r2SCAN+D3 run on lanthanum copper oxyselenide (LaCuOSe) [P4/nmm, no. 129] finished: a-axis lattice constant = 4.038 Å, unit-cell edge length c = 8.730 Å; vs measured: a = 4.067, c = 8.797 Å (powder, X-ray diffraction)
DFT (r2SCAN) run on Sr2Si5N8 [Pmn2_1, no. 31] finished: a-axis lattice constant = 5.697 Å, b-axis lattice constant = 6.830 Å, unit-cell edge length c = 9.310 Å
B3LYP run on Hg3Cs2S4 [Ibam, no. 72] finished: a-axis lattice constant = 6.520 Å, b-axis lattice constant = 12.291 Å, unit-cell edge length c = 14.873 Å; vs measured: a = 6.278, b = 11.601, c = 14.431 Å (293 K, diffraction, on the paper's own axes)
rev-vdW-DF2 run on rhombohedral elemental sulfur finished: a-axis lattice constant = 10.636 Å, unit-cell edge length c = 4.192 Å; vs measured: a = 10.818, c = 4.28 Å
rVV10 run on In2Zn2S5 [R3m, no. 160] finished: a-axis lattice constant = 3.929 Å, unit-cell edge length c = 46.231 Å; vs measured: a = 3.85, c = 46.27 Å (IIIa, 300 K)
revPBE run on Fe4CaSb12 skutterudite finished: a-axis lattice constant = 9.254 Å; vs measured: a = 9.14 Å (powder, 3 K, diffraction)
revPBE+D3 run on CdTl4I6 [P4/mnc, no. 128] finished: a-axis lattice constant = 9.135 Å, unit-cell edge length c = 9.642 Å; vs measured: a = 9.232, c = 9.601 Å (293 K, diffraction)
B3LYP run on A15 IrCr3 finished: a-axis lattice constant = 4.901 Å; vs measured: a = 4.668 Å (A15)